Simulation summary

Mn3Al5 (space group No. 123) by rMS-RPBEl -> volume per atom 13.2 Å³ per atom
Ag3Mn3VSe8 (space group No. 166) by DFT (LDA) -> DOS within ~0.4 eV of EF 0.629 states/eV per atom, degree of spin polarisation around EF 12.21 %, largest local spin magnetic moment μ_spin 3.353 μB
C8H8OSe2 (space group No. 2) by DD-r2SCANH -> calculated direct band gap 3.744 eV
SnZr3S4Se4 (space group No. 156) by rev-vdW-DF2 -> DOS within ~0.4 eV of EF 0.180 states/eV per atom
SiC2N4 (space group Pn-3m), +2.4% biaxial strain in the (111) plane by DD-PBE0 -> calculated direct band gap 7.308 eV, median optical transition energy 10.08 eV
C10H12N2O8S2 (space group P-1), at 1 GPa by rVV10 -> wavenumber of the lowest-lying optical phonon at the Brillouin zone centre (negative if imaginary) 57.71 cm-1
Pt2SnSi2 (space group No. 194) by DFT-PBEsol -> heat of formation -0.60 eV per atom
MgScTi4Co6 (space group No. 139), at 10 GPa by DFT-r2SCAN -> magnetic moment per atom 0.26 μ_B/atom
In6GaAs6Sb (space group No. 160) by PET-OMAD-S (machine-learned potential) -> Voigt–Reuss–Hill shear modulus 25.18 GPa, aggregate Young's modulus Y (VRH) 65.13 GPa, elastic stiffness coefficient c11 89.39 GPa, elastic stiffness coefficient c12 34.59 GPa, elastic stiffness coefficient c13 31.07 GPa, elastic stiffness coefficient c33 100.2 GPa
Cs2InCl5 (space group No. 123) by AM05 (remark: doubtful: it includes the strain energy of another functional's geometry) -> heat of formation -1.58 eV per atom
LiCuGa2Te4 (space group I-42m) by PET-OMat-S (machine-learned potential) -> bulk elastic modulus 37 GPa
Hg2Pb3S4Se (space group I-4m2) by MACE-MPA-0 (machine-learned potential) -> volume per atom 33.2 Å³ per atom
MnTeS2 (space group No. 166), +2% biaxial strain in the (0001) plane by DFT-HSE06 -> calculated energy band gap 0.00 eV
W3TiSe8 (space group No. 187) by GFN1-xTB (tight binding) -> volume per atom 18.7 Å³ per atom
MgTiO3 (magnesium metatitanate) (space group No. 99) by LDA+U (remark: doubtful) -> hole effective mass (harmonic mean over directions) 1.329 mₑ
Fe2CoB2 (space group No. 71), at 10 GPa by DFT (LDA) -> magnetic moment per atom 0.65 μ_B/atom
Cu2NiSnO4 (space group No. 10), spins parallel by DFT-HSE06 -> magnetic moment per atom 0.25 μ_B/atom
TaHf7N4 (space group No. 156), +0.8% biaxial strain in the (0001) plane by DFT-PBEsol -> volume per atom 15.1 Å³ per atom
Sn4PbSiN2 (space group P2/m) by WC -> DOS within ~0.2 eV of EF 0.408 states/eV per atom
double perovskite Ba2YSbO6 (space group No. 225) by DD-RSH-CAM -> calculated direct band gap 7.037 eV, median optical transition energy 12.29 eV
In3BN3P (space group No. 8) by vdW-DF-C09 -> DOS within ~0.2 eV of EF 0.063 states/eV per atom
W2CrMn (space group Fm-3m) by rev-vdW-DF2 (remark: doubtful) -> Debye temperature from elastic constants 401.6 K
KTcBr6 (space group No. 148) by DFT-PBEsol -> volume per atom 30.6 Å³ per atom
Mg2SiGeP2As2 (space group No. 1), P1 order with 50% unlike pairs by DFT-r2SCAN -> calculated energy band gap 1.44 eV
CaPtSe3 (space group No. 194) by SCAN (remark: doubtful: it includes the strain energy of another functional's geometry) -> heat of formation -0.81 eV per atom
Mg5PbSSe5 (space group R3) by GW (G0W0 from r2SCAN) -> calculated energy band gap 3.02 eV
Sr2CrNbO6 (space group Fm-3m), no spin by DFT-r2SCAN -> lattice parameter a 7.838 angstrom, calculated density 5.740 g/cm3, mean nearest-neighbour (NN) spacing 2.105 angstrom; vs lab value: Sr2CrNbO6 (Fm-3m): a = 7.89 Å
Ti2Ru2CoCuAl2 (space group No. 115), P-4m2 order with 67% unlike pairs by DFT-r2SCAN -> DOS within ~0.4 eV of EF 0.358 states/eV per atom, ΔE relative to the P-4m2 ordered structure (100% unlike pairs) -22.43 meV/atom
Pt2CuAl4 (space group No. 12) by rev-vdW-DF2 (remark: doubtful: it includes the strain energy of another functional's geometry) -> heat of formation -0.61 eV per atom
La6Sn3O2 (space group No. 139), +2.4% biaxial strain in the (001) plane by DFT-r2SCAN -> volume per atom 30.2 Å³ per atom
InGa3P3As (space group No. 160) by SCAN (remark: doubtful: it includes the strain energy of another functional's geometry) -> heat of formation -0.36 eV per atom
Cs3RbK2P2 (space group No. 156) by PET-MAD-S 1.6 (machine-learned potential) -> volume per atom 41.2 Å³ per atom